Calculated properties

MACE-MPA-0 (machine-learned potential) run on Na2Li2OS (R3m) finished: lowest zone-center optical phonon frequency (negative if imaginary) = 48.79 1/cm
PET-OMat-S (machine-learned potential) run on CoMnSc (#74), shear strain of +1.12% between the [010] and [001] directions (remark: not the ground state) finished: E(ε) − E(0) = 0.367 meV per atom, shear stress τ = 0.749 GPa
PBE run on Al2Cu (#164), ε_biax = +2.4% in the (0001) plane finished: density of states N(E) averaged over approximately EF ± 0.2 eV = 0.248 states/eV per atom, average of the two in-plane principal stresses (tension taken as positive) = 3.801 GPa
LDA run on InN4Sc2Y (#139) finished: elastic stiffness c33 = 363.2 GPa, elastic stiffness c44 = 130.8 GPa, Voigt-Reuss-Hill Poisson ratio ν_VRH = 0.238, longitudinal sound speed in the polycrystalline material = 7.905 km/s, vt (polycrystal) = 4.633 km/s, Debye temperature from elastic constants = 665.9 K
PBE run on Cd2O8SSe (#38), ε_biax = +0.8% in the (001) plane finished: largest Se–ligand distance in the first coordination shell = 1.696 Å, strain perpendicular to the (001) plane = -0.752 %
PBEsol run on CuNbO3 (#161) finished: formation energy = -1.95 eV atom⁻¹
PBEsol run on ordered In0.375Al0.625Sb (#8) finished: formation energy = -0.10 eV atom⁻¹
LDA run on ordered In0.8Al0.2P0.4Sb0.6 (#160), ε_biax = +0.75% in the (0001) plane finished: volume per atom = 29.3 Å3/atom
PBE run on As3PS12Zr2 (#6), shear strain of +0.75% between the [001] and [010] directions (remark: without LO-TO splitting) finished: ω_max(Γ) = 607 1/cm
PBEsol run on Ru4NiSi10 (I4/m) finished: volume per atom = 13.9 Å3/atom
MACE-MPA-0 (machine-learned potential) run on ordered MnSe0.75Te0.25 (#25), [100] axis strained uniaxially by -2.4% finished: volume per atom = 20.8 Å3/atom
PW91 run on tungsten ditelluride, free-standing 2D crystal, cell parameters taken from SnTe2 finished: calculated energy band gap = 0.00 eV
r2SCAN run on MnFePtNi5 (P4/mmm) finished: calculated energy band gap = 0.00 eV
revPBE run on ordered Al0.75Ga0.25Se (#97), at 3 GPa finished: density of states N(E) averaged over approximately EF ± 0.2 eV = 0.053 states/eV per atom
LDA run on CoCu3 (#225) (remark: doubtful) finished: formation energy = 0.21 eV atom⁻¹
PBE run on ordered Ta0.4Nb0.6N (#166), at 20 GPa finished: density of states N(E) averaged over approximately EF ± 0.2 eV = 0.427 states/eV per atom
r2SCAN run on TiVGe2Si2 (F222) finished: formation energy = -0.34 eV atom⁻¹
r2SCAN run on zirconium nitride (#194), ε_biax = +1.6% in the (0001) plane finished: lowest zone-center optical phonon frequency (negative if imaginary) = 166.2 1/cm
r2SCAN run on CaH3Hg (#161) finished: formation energy = -0.10 eV atom⁻¹
PBE run on AlCo2CuO4 (#12), ε_biax = +2% in the (001) plane finished: density of states N(E) averaged over approximately EF ± 0.2 eV = 0.355 states/eV per atom, average of the two in-plane principal stresses (tension taken as positive) = 6.443 GPa
BLYP+D3(BJ) run on AlGa5N6 (#8), at 5 GPa finished: volume per atom = 11.2 Å3/atom
PET-MAD-S 1.6 (machine-learned potential) run on GeMoSi (#65), [001] axis strained uniaxially by +1.2% finished: volume per atom = 14.3 Å3/atom
HSE06 run on vacancy-ordered double perovskite rubidium hexachlorostannate (#225), [110] axis strained uniaxially by +1.5% finished: calculated minimum vertical band gap = 3.841 eV; vs observed: unstrained Rb2SnCl6 (Fm-3m): optical gap 4.42 eV (powder, diffuse reflectance)
PBEsol run on Al2As2InSb (#44) finished: G_Hill = 31.04 GPa, Young's modulus E in the Hill approximation = 79.43 GPa